First-principles data

When the (111) surface plane of W (5.5 Å film) is calculated with PBEsol, the average nearest-neighbor distance is 2.536 angstrom, the slab thickness between the outermost nuclei is 3.893 angstrom and the shortest interatomic distance d_min is 2.525 angstrom.

When the (010) surface plane of TiSc2SiO7 (space group #8) (13.0 Å film) is calculated with WC, the VBM depth below vacuum is 6.27 eV.

In experiments on RbI (Fm-3m), the ionisation energy is 7.3 eV (photoemission threshold). We ran PBEsol+D3 on the (110) surface plane of CsCl-type RbI (15.4 Å film) and found that its VBM depth below vacuum is 4.76 eV.

We ran PBE+D3(BJ) on the (11-20) surface plane of In3PAs2 (space group #156) (6.4 Å film) (remark: doubtful: it includes the strain energy of another functional's geometry) and found that its surface energy is 0.76 J/m².

When PbSn3Ge2Si2 (space group #42) is calculated with PET-OMAD-S (machine-learned potential), the heat of formation is 0.16 eV atom⁻¹.

We ran PBE+D3 on the (10-10) surface plane of wurtzite MgTe (7.9 Å film) (remark: doubtful: it includes the strain energy of another functional's geometry) and found that its surface energy is 0.41 J/m².

When C on the N site (C_N) (site 4 of 4) in Hf3Pb3N8 (space group #44) (1 in 16) is calculated with r2SCAN, the calculated HOMO-LUMO energy gap ΔEHL is 0.000 eV.

We ran PBE on C substituting for N (site 2 of 6) in InGa5N6 (space group P3m1) (16.7% C) (remark: doubtful) and found that its total spin moment ms of the cell is 0.074 μB and its largest atomic spin magnetic moment is 0.027 μB.

When the (010) surface plane of AlGaInP3 (space group #8) (4.0 Å film) is calculated with HSE06@PBE, the calculated smallest direct gap is 2.879 eV.

When a neutral missing O atom (v_O) (site 3 of 3) in ordered Zr0.25Ti0.75O2 (space group #21) (36-atom cell, from the pure elements) is calculated with SevenNet-0 (machine-learned potential), the formation enthalpy is 4.43 eV.

When the (110) surface of B2 AuMg (space group Pm-3m) (18.4 Å film) is calculated with optB86b-vdW, the work function is 4.21 eV.

Experimentally, Se (P3221) has a band gap of 1.8 eV (grey (trigonal)). When trigonal Se is calculated with LDA, the calculated width of the largest electronic gap close to EF is 0.345 eV and the calculated HOMO-LUMO energy gap ΔEHL is 0.345 eV.

We ran PBEsol on ZrSi2 (space group #15) and found that its average DOS within approximately ±0.4 eV of the Fermi level is 0.247 states/eV per atom.

When ordered Cd0.75Hg0.25Te0.25S0.75 (space group #8) is calculated with Stillinger-Weber (force field), the B0 is 57 GPa.

When a neutral missing Zn atom (v_Zn) in alpha-PbO2-type ZnF2 (24-atom cell, F-rich) is calculated with r2SCAN, the formation enthalpy is 0.83 eV.

When Zn on the Si site (Zn_Si) (site 1 of 2) in NiTiSi2 (space group #25) (1 in 16) is calculated with PBE, the substitutional energy is 0.01 eV.

When the (11-20) surface plane of InN (5.4 Å film) is calculated with PBE, the VBM depth below vacuum is 5.18 eV.

We ran MACE-MPA-0 (machine-learned potential) on CrKRbCsF6 (space group #216) and found that its G_VRH is 12.11 GPa, its modulus of elasticity (Hill average) is 31.53 GPa, its highest phonon frequency at q = 0 for the cell used in the calculation is 490.0 cm-1, its Poisson's ratio (Voigt–Reuss–Hill average) is 0.302, its longitudinal wave velocity of the polycrystalline aggregate is 3.413 km/s and its transverse acoustic velocity vT in polycrystalline form is 1.819 km/s.

Experimentally, Rh2S3 (Pbcn) has a formation enthalpy of -262.8 kJ/mol (298 K). When Rh2S3 (space group #167) is calculated with PBEsol (remark: doubtful: it includes the strain energy of another functional's geometry), the heat of formation is -0.57 eV atom⁻¹.

When a neutral Sn vacancy (site 6 of 6) in Sn3GeO8 (space group Pmm2) (24-atom cell) is calculated with PBE, the mean outward displacement of first-shell atoms from the defect site is 0.073 angstrom and the largest host-atom relaxation distance is 0.444 angstrom.

We ran r2SCAN0 on a neutral missing Al atom (v_Al) in AlFe2BiO6 (space group #146) (40-atom cell) and found that its calculated HOMO-LUMO energy gap ΔEHL is 1.581 eV, its total spin moment ms of the cell is 3 μB and its largest atomic spin magnetic moment is 4.041 μB.

We ran LDA (VWN) on Nb2MoTaHfC5 (space group #44) and found that its average DOS within approximately ±0.4 eV of the Fermi level is 0.379 states/eV per atom.

In the lab, bulk HfO2 (monoclinic, P21/c) shows a smallest direct gap of 5.61 eV (powder, 300 K, diffuse reflectance). We ran PBEsol on the (100) surface plane of HfO2 (space group #29) (7.8 Å film) and found that its calculated smallest direct gap is 4.060 eV.

We ran PBEsol on Al10GaInAs12 (space group #38) and found that its atomic volume is 23.2 Å³/atom.

When ordered W0.5Mo0.5 (space group #74) is calculated with PBEsol, the a is 3.138 angstrom, the length of lattice vector b is 4.443 angstrom, the lattice constant c is 8.892 angstrom, the density ρ is 14.99 g/cc, the average nearest-neighbor distance is 2.720 angstrom and the shortest interatomic distance d_min is 2.720 angstrom.

We ran PET-OMat-S (machine-learned potential) on BiLiPd2 (space group #123) (remark: without LO-TO splitting) and found that its top zone-centre optical mode is 364 cm-1.

When the (110) surface plane of HgTe (space group #216) (9.4 Å film) is calculated with PET-OMat-S+D3(BJ) (machine-learned potential), the surface energy is 0.25 J/m².

When the (11-20) surface plane of ordered ZnSe0.8Te0.2 (space group #160) (6.0 Å film) is calculated with PET-OMat-S (machine-learned potential), the surface energy is 0.29 J/m².

We ran r2SCAN on ordered Cd0.75Zn0.25Se0.25Te0.75 (space group #160) and found that its a is 4.481 angstrom and its lattice constant c is 44.06 angstrom.

We ran PBEsol on a neutral missing Si atom (v_Si) (9-fold site) in ReHfSi (space group #157) (27-atom cell, from the pure elements) and found that its formation enthalpy is 4.50 eV.

Measurements on Li (Im-3m) find a work function of 2.93 eV (polycrystal, field emission). When the (001) surface plane of fcc Li (10.8 Å film) is calculated with revPBE, the work function is 3.07 eV.

We ran r2SCAN+D3(BJ) on the (100) surface plane of ordered Ga0.8Al0.2As (space group #44) (4.0 Å film) and found that its VBM depth below vacuum is 5.57 eV.